tetragonal KN3 (I4/mcm) | DFT (r2SCAN) | calculated band gap: 4.68 eV
Ti3Se2S2Cl4 (P2/m) | HSEsol | calculated band gap: 0.49 eV
LaP5 (P21/m) | hybrid DFT (HSE06) | calculated band gap: 0.45 eV
K3B6O10Cl (R3m) | hybrid DFT (HSE06) | calculated band gap: 6.93 eV
ZnSb2Te4 (Fd-3m) | DFT (r2SCAN) | calculated band gap: 0.00 eV
Eu2WO2N2 (I4/mmm) | r²SCAN+rVV10 | calculated band gap: 0.00 eV
NaVN2 (I-42d) | hybrid DFT (HSE06) | calculated band gap: 2.43 eV
wurtzite-derived Mg2PN3 | hybrid DFT (HSE06) | calculated band gap: 5.07 eV [measured: optical gap = 5.0 eV (at an unstated temperature, by diffuse reflectance spectroscopy)]
LiBH4 (Ama2) | r²SCAN+D4 | calculated band gap: 5.87 eV
Ba3Hf2O7 (I4/mmm) | an optimally tuned hybrid with spin-orbit coupling | calculated band gap: 5.85 eV
Li2SnO3 (C2/m) | hybrid DFT (HSE06) | calculated band gap: 5.15 eV
BaNbO2N (Pmc2_1) | r²SCANh | calculated band gap: 2.79 eV [measured: BaNbO2N (alloy, Pm-3m): band gap = 1.7 eV]
cesium hexachlorogermanate (Fm-3m) | HSEsol | calculated band gap: 3.68 eV
fluoborite (Mg3(BO3)F3) | hybrid DFT (HSE06) | calculated band gap: 7.66 eV
Na2Hg3S4 (Ibam) | hybrid DFT (HSE06) | calculated band gap: 2.15 eV
Rb2Li14Pb3O14 (Immm) | DFT (r2SCAN) | calculated band gap: 2.55 eV
VNi6Si (P4/mmm) | DFT (r2SCAN) | calculated band gap: 0.00 eV
Li4BrCl3 (Pm-3m) | hybrid DFT (HSE06) | calculated band gap: 7.30 eV
Fe5GeTe2 (Cm) | r²SCAN+rVV10 | calculated band gap: 0.00 eV
SrLu2Al2O7 (Cmcm) | r²SCANh | calculated band gap: 6.34 eV
KBS3 (P2_1/c) | DFT (r2SCAN) | calculated band gap: 2.60 eV
CsCuCl2 (I4/mcm) | HSE06 with spin-orbit coupling | calculated band gap: 4.32 eV
NiSeS (Pc) | hybrid DFT (HSE06) | calculated band gap: 1.04 eV
InBF4 (I-42m), start: r²SCAN | GW (G0W0 from r²SCAN) | calculated band gap: 7.68 eV